PBEsol gives BeCdGe2As4 [I-4] a calculated maximum bandgap in the neighbourhood of the Fermi energy of 0.304 eV and a calculated energy separation between the highest filled and lowest empty states of 0.304 eV.
PBEsol+D3 gives Ba3SrSn2O8 [Amm2] a conduction-band effective mass of 0.37 mₑ.
PET-MAD-S 1.6 (machine-learned potential) predicts that Sr3AgIn [Cmcm] (remark: without LO-TO splitting) has a highest phonon wavenumber at q = 0 (without LO–TO splitting) of 122 cm-1.
r²SCAN+D3(BJ)-ATM gives the (100) face of K2CaBr4 [C2/m] (d_slab = 18.3 Å) a CBM depth below vacuum of 1.32 eV.
r2SCAN predicts that Mg3Y3IrPt2 [P-62m] has a formation enthalpy of -0.92 eV per atom.
PBEsol predicts that SrPd4Bi2 [P4_2/mnm] (remark: without LO-TO splitting) has a highest phonon wavenumber at q = 0 (without LO–TO splitting) of 176 cm-1.
r2SCAN gives the (010) face of InGeTe3 [P2_1/m] (d_slab = 8.5 Å) a specific surface energy of 0.25 J m-2.
HSE06+D3(BJ) predicts that Sb2Se [P-3m1] has a calculated energy separation between the highest filled and lowest empty states of 0.041 eV.
HSE06 predicts that the (110) face of ZrRuRhGa [F-43m] (d_slab = 6.6 Å) (remark: doubtful: it includes the strain energy of another functional's geometry) has a specific surface energy of 2.29 J m-2.
PBEsol predicts that the (100) face of Ca2Au2Zn [P4/mbm] (d_slab = 7.3 Å) has a specific surface energy of 0.83 J m-2.
rev-vdW-DF2 predicts that the (110) face of Nb5W3 [P4/mmm] (d_slab = 4.5 Å) (remark: doubtful: it includes the strain energy of another functional's geometry) has a specific surface energy of 2.80 J m-2.
rVV10 predicts that an atomically thin sheet of MgTeMoO6 [P2_12_12] (number of layers: 1) (remark: doubtful) has a hole conductivity effective mass (directional harmonic mean) of 3.468 mₑ.
PET-MAD-S 1.6 (machine-learned potential) predicts that Sr substituting for Ca in Ca2MgPd4Sb3 [P-4m2] (1 in 8) has a substitution energy of -0.20 eV.
r2SCAN gives neutral antisite Se on the Ag sublattice (Se(Ag)) (next to 3 Ag, 3 Se and 1 Te) in SrAg2SeTe [P3m1] (30-atom host supercell) (remark: doubtful) a net spin magnetisation per cell of 0.155 μB and a largest single-site spin moment (m_max) of 0.028 μB.
r2SCAN predicts that a neutral S vacancy (V(S)) in Sc2TeS [R3m] (28-atom host supercell) has a mean density of states in a window of roughly ±0.4 eV centred on E_F of 0.463 states/eV per atom.
r²SCAN+rVV10 gives Zn2SiO4-V [Imma] a formation enthalpy of -2.23 eV per atom. Experiment gives Zn2SiO4 (willemite, R-3) a formation enthalpy of -1636.5 kJ/mol (298 K).
PBEsol predicts that the (11-20) face of Co2Cu3Al2 [R3m] (d_slab = 5.2 Å) has a mean density of states in a window of roughly ±0.2 eV centred on E_F of 0.842 states/eV per atom and a largest single-site spin moment (m_max) of 1.841 μB.
r2SCAN predicts that InAlPSb [R3m] has a unit-cell parameter a of 4.235 Å and a lattice parameter c of 42.22 Å.
PBEsol predicts that Ni at the Pt position (Ni(Pt)) (site 3 of 4) in Pt9AlSn2 [P4/mmm] (site fraction 1/36) has a mean density of states in a window of roughly ±0.4 eV centred on E_F of 0.418 states/eV per atom.
LDA gives Si at the Ga position (Si(Ga)) (site 1 of 7) in Ga7AlP8 [R3m] (site fraction 1/21) a calculated energy separation between the highest filled and lowest empty states of 0.000 eV.
BLYP predicts that the (001) face of Ti3Rh2Pt2 [C2/m] (d_slab = 12.6 Å) (remark: doubtful: it includes the strain energy of another functional's geometry) has a specific surface energy of 1.18 J m-2.
LDA gives a neutral N vacancy (V(N)) (site 1 of 6) in ScAl2N3 [Cm] (36-atom host supercell) a net spin magnetisation per cell of 0.999 μB and a largest single-site spin moment (m_max) of 0.156 μB.
PBEsol gives Cd6S5Se [P2/m] a mean density of states in a window of roughly ±0.4 eV centred on E_F of 0.208 states/eV per atom.
r²SCAN+SOC gives the (001) face of Zr2N [I4_1/amd] (d_slab = 9.5 Å) a work function of 3.25 eV.
rev-vdW-DF2 predicts that Pb at the Si position (Pb(Si)) in Ba2Pt5Si [I4mm] (site fraction 1/4) has a mean density of states in a window of roughly ±0.4 eV centred on E_F of 0.394 states/eV per atom.
r²SCAN+D3(BJ) predicts that Te at the I position (Te(I)) (site 3 of 6) in MgI2 [P3m1] (site fraction 1/24) has a unit-cell parameter a of 4.140 Å, a lattice parameter c of 20.79 Å, an average distance from the dopant site to its 3 nearest neighbors of 2.934 Å and a relative change in volume per atom of -0.378 %.
PET-OMAD-S (machine-learned potential) predicts that Zn at the Cu position (Zn(Cu)) in Zr3PdCu2Al3 [P-62m] (site fraction 1/12) has a substitution energy of -0.17 eV.
SOGGA gives a neutral P vacancy (V(P)) (site 1 of 6) in GaB2P3 [Cm] (24-atom host supercell, chemical potentials taken from the elemental phases) (remark: doubtful: the cell, or its vacuum, may be too small for this result) a defect formation enthalpy ΔH_f of 4.35 eV.
rVV10 predicts that Er at the Hf position (Er(Hf)) in 1T-HfS2 (site fraction 1/9) has a unit-cell parameter a of 3.707 Å, a lattice parameter c of 5.755 Å, an average distance from the dopant site to its 6 nearest neighbors of 2.690 Å and a relative change in volume per atom of 0.414 %.
HSE06 predicts that Rb2Ti6O13 [C2/m] has a calculated maximum bandgap in the neighbourhood of the Fermi energy of 4.409 eV and a calculated energy separation between the highest filled and lowest empty states of 4.409 eV.
LDA gives CePd2Ge2 [I4/mmm] (remark: doubtful: the run may have ended in a false, metastable or unconverged electronic or spin state) a mean density of states in a window of roughly ±0.4 eV centred on E_F of 2.369 states/eV per atom and a largest single-site spin moment (m_max) of 0.000 μB. In experiments on CePd2Ge2 (I4/mmm), the ordered moment is 0.85 μB (ThCr2Si2-type tetragonal, powder, for Ce, 1.8 K, neutron diffraction).
r²SCAN+rVV10 gives MoMnFeAl [P4mm] a mean density of states in a window of roughly ±0.4 eV centred on E_F of 0.459 states/eV per atom.